First-principles data

Task: estimate the r2SCAN meta-GGA result for a (131) slab of Zr2ZnIn3 intermetallic [Cmmm, orthorhombic].
Answer: vacuum work function 4.21 eV

Q: What does r2SCAN meta-GGA give for a (111) slab of thorium ruthenium silicide ThRuSi2 [P2_1/m, monoclinic]?
A: The vacuum work function is 4.05 eV.

Q: What does r2SCAN meta-GGA give for a (10-14) slab of barium tetrahydroaluminate [R-3m, rhombohedral]?
A: The γ_surf is 0.22 J/m².

Task: estimate the r2SCAN+DMFT at 600 K with a fixed double counting result for V2MoRe [Fm-3m].
Answer: relative DMFT spectral weight of the magnetic ions at the poorer gap edge (taken as 0 for no gap or a gap set by a wide band) 0.00 %

Q: What does derived from r2SCAN and from AFQMC on cohesion (with the RPA's size correction) give for beta-NaFeO2-type magnesium silicon nitride?
A: The cohesive energy density (CED) by auxiliary-field QMC is 0.5081 eV/Å³.

Task: estimate the HSE06 hybrid DFT result for Ca5Te4S [Immm].
Answer: calculated energy band gap 2.27 eV

Q: What does the RPA on formation and cohesion (on r2SCAN's orbitals) give for BaCa2MgO8Si2 [P-3, trigonal]?
A: The E_coh (RPA) is 5.80 eV per atom and the formation energy from exact exchange plus RPA correlation (EXX+RPA) is -3.31 eV per atom.

Q: What does HSE06 hybrid DFT give for strontium aluminate [C2, monoclinic]?
A: The calculated minimum direct energy gap is 6.04 eV.
As measured, SrAl2O4 (P21) has a band gap of 6.5 eV.